DFT results

* Mn5Ru [P-62m]: r2SCAN density of states within about 0.2 eV of the Fermi level 1.211 states/eV per atom
* Sr$_{2}$ZrPbO$_{6}$ [C2/m, No. 12]: SevenNet-0 (machine-learned potential) bulk modulus 124 GPa
* Ba$_{6}$Bi$_{3}$S$_{2}$ [I4/mmm, No. 139]: MACE-MPA-0 (machine-learned potential) (remark: without LO-TO splitting) highest zone-center phonon frequency 216 cm⁻¹
* Y$_{4}$TiSb$_{5}$ [I4/m, No. 87]: r2SCAN formation energy -1.2 eV per atom
* cubic perovskite potassium manganese chloride, P = 1 GPa: LDA (remark: doubtful) mean electron effective mass 2.84 electron masses
* Ba$_{3}$In$_{2}$O$_{6}$ [I4/mmm, No. 139], ε$_{biax}$ = -0.8% in the (001) plane: SCAN0 calculated band gap 3.2 eV [experiment: unstrained Ba3In2O6 (tetragonal, I4/mmm): band gap 2.8 eV (powder)]
* HfAuZn$_{4}$ [P6/mmm, No. 191]: OFR2 formation energy -0.2 eV per atom
* LiSr$_{2}$AuO$_{4}$ [P4/mmm, No. 123], ε$_{biax}$ = +2% in the (001) plane: TASK mean electron effective mass 1.42 electron masses
* Mg$_{2}$Pt$_{2}$Si$_{3}$ [C2/m, No. 12], lattice parameters set to Mg$_{2}$Ni$_{2}$Si$_{3}$ values: mBEEF density of states within about 0.2 eV of the Fermi level 0.239 states/eV per atom
* Rb$_{2}$KCu$_{3}$Bi$_{2}$ [R$\bar{3}$m, No. 166]: LDA hole mass (harmonic mean over directions) 0.625 m_e, median energy of the optical transitions 2.541 eV
* yttrium(III) selenide (Y$_{2}$Se$_{3}$) [R$\bar{3}$, No. 148]: SevenNet-l3i5 (machine-learned potential) bulk modulus 41 GPa
* MoSn$_{4}$ [I$\bar{4}$2m, No. 121]: optPBE-vdW density of states within about 0.4 eV of the Fermi level 0.589 states/eV per atom